Computed values

## Y5ScIr6 (Cmmm)
r²SCAN results
real permittivity ε′ at 633 nm: -9.5
imaginary part of the dielectric function at 633 nm: 10

## CuCrF5 (C2/c)
r²SCAN+U results
electron DOS effective mass: 2.7 m₀
effective density of states for electrons at room temperature: 1.1e+20 cm⁻³
ΔE to next CB (same spin): 0.26 eV
m_h*: 4.5 m₀
density of states effective mass of holes: 6.6 m₀
hole effective density of states (Nv) at room temperature: 4.3e+20 cm⁻³

## ordered Zr0.5Ti0.5Fe (No. 123)
r²SCAN results
Drude plasma frequency: 5.45 eV
v_F,rms: 4.66 ×10⁵ m/s
product of resistivity and mean free path: 8.72 ×10⁻¹⁶ Ω m²
minimum plasma energy ħω_p: 5.39 eV
largest principal plasma frequency: 5.47 eV
ρ × λ (best axis): 8.55 ×10⁻¹⁶ Ω m²

## C12H12CuN2O8 (No. 2)
r²SCAN+rVV10 results
mean atomic volume: 9.1 Å^3/atom
lab value: volume 9.74 Å³/atom (296 K, diffraction)

## MoNi2Pt2 (No. 12)
r²SCAN results
bare Drude plasma energy: 3.77 eV
lowest bare plasma energy over all polarisations: 3.19 eV
plasmonic FOM (−Re ε/Im ε) at 633 nm: 0.05
solar absorptance α_s (opaque): 32 %
visible transmittance T_vis at a film thickness of 10 nm: 8 %
spectral width of the hyperbolic regime: 0.00 eV

## Pd6SbAs2 (C2/m)
r²SCAN results
L* value: 81
a*: 0.00
b* (CIELAB color): 4
CIELAB chroma C*: 4

## Fe2Ni8Ge (No. 12)
r²SCAN results
mean atomic volume: 11.0 Å^3/atom

## Sr2Ga2SiO7 (No. 4)
r²SCAN results
VB1–VB2 splitting: 0.00 eV